[PBEsol] VNbS4(0 1 0) surface (Cmmm), 8.3 Å film: mean nearest-neighbor separation = 2.278 Å, separation of the film's two opposite outermost atomic planes = 8.059 Å, shortest interatomic contact = 2.191 Å
[PBE+D3(BJ)] InGaS2 (P3m1): formation energy = -0.62 eV/atom
[PBE] Mg5ZnO6 (C2/m), (100) surface, 13.6 Å film: VBM depth below vacuum = 4.43 eV
[LDA] Hf2TaS5Se (Cm) (remark: doubtful: it includes the strain energy of another functional's geometry): formation energy = -1.45 eV/atom
[PBEsol] ZnTa2O6 (zinc tantalate) (C2), (0 0 1) surface, 11.7 Å film: VBM depth below vacuum = 6.05 eV
[PBE] TiSn3O8 (P3m1) (remark: doubtful: it includes the strain energy of another functional's geometry): formation energy = -1.48 eV/atom
[PBE] MgCdSn2Se4 (Cmmm), Cl substituting for Se (next to 1 Cd, 1 Mg and 4 Sn), 25% Cl (remark: doubtful): N(E) within ~0.4 eV of EF = 0.287 states/eV per atom
[PBE+D3(BJ)] HfSSe (P3m1), under +1.5% of biaxial strain in the (0001) plane: lattice constant a = 3.715 Å, unit-cell parameter c = 5.899 Å
[PBE] HfTiGe2Si2 (F222), (110) surface, 4.4 Å film: mean nearest-neighbor separation = 2.481 Å, separation of the film's two opposite outermost atomic planes = 2.997 Å, shortest interatomic contact = 2.443 Å
[PW91] NaCrSe2 (R-3m): largest on-site spin moment = 2.863 μB [experimental value: ordered moment 2.3 μB (for Cr, neutron diffraction)]
[PBE+D3] Ge3Si3N8 (R3), neutral missing Ge atom (v_Ge), 28-atom cell: net spin magnetic moment per cell = 4 μB, largest on-site spin moment = 0.646 μB
[SevenNet-l3i5 (machine-learned potential)] GaAlNP (P3m1): stiffness matrix element C44 = 44.33 GPa, Hill-averaged Poisson ratio = 0.336, longitudinal acoustic velocity (polycrystalline average) = 6.465 km/s, transverse wave speed cT in a polycrystalline solid = 3.212 km/s, ΘD (elastic) = 433.9 K
[PBE] rhombohedral barium titanium oxide: lattice constant a = 5.748 Å, unit-cell parameter c = 7.097 Å [experimental value: a = 5.654, c = 6.953 Å (diffraction)]
[r2SCAN] Ni2GeSi(0 0 1) surface (P2_1/m), 17.3 Å film: density of states at the Fermi level = 0.314 states/eV per atom
[r2SCAN] Sn5GeN8 (Pm): electron band mass = 0.13 m_0
[r2SCAN] CdTe (cadmium telluride), (1 1 0) surface, 9.2 Å film: EA = 3.60 eV [experimental value: CdTe (zinc blende, F-43m): electron affinity 4.28 eV (300 K)]
[PBEsol] Ge5SnSiC5 (Pm): volume = 14.0 Å^3/atom
[PBEsol] NiCu, (100) film, about 8 Å thick ({111} on the underlying cubic axes), with Pd for the outermost Cu: mean nearest-neighbor separation = 2.443 Å, z_max − z_min of the atomic positions = 6.384 Å, nearest-neighbour separation between a substitutional atom and the host film = 2.486 Å
[r2SCAN] Nb3CN2(0 1 0) surface (Amm2), 4.6 Å film: N(E) within ~0.2 eV of EF = 1.135 states/eV per atom
[BLYP+D3(BJ)] In6Al2P6SbAs (Cm): formation energy = -0.32 eV/atom
[r2SCAN+D4] Ga2SeS (P-6m2): volume = 23.1 Å^3/atom
[PBE] Hf2Zr2AuCu (C2/m), (100) surface, 11.2 Å film (remark: doubtful: it includes the strain energy of another functional's geometry): surface energy per unit area = 2.31 J m-2
[PBE] NbMoCN(11-20) surface (P6_3mc), 7.3 Å film: surface energy per unit area = 2.89 J m-2
[PBE+D3(BJ)] TiSnS4 (C2/m), Ga atom occupying a Ti lattice site (Ga_Ti), 16.7% Ga (remark: doubtful): N(E) within ~0.4 eV of EF = 0.228 states/eV per atom